Simulation summary

PBE+D3(BJ) run on low quartz (SiO₂), (0001) in-plane biaxial strain of -0.5% finished: computed minimum direct band gap = 6.141 eV [experiment: unstrained SiO2 (P42/mnm): optical gap 8.75 eV (single crystal, 290 K, optical absorption threshold)]
HSE06@PBE run on LiIO₃ (P6₃), (0001) in-plane biaxial strain of -1% finished: computed minimum direct band gap = 5.058 eV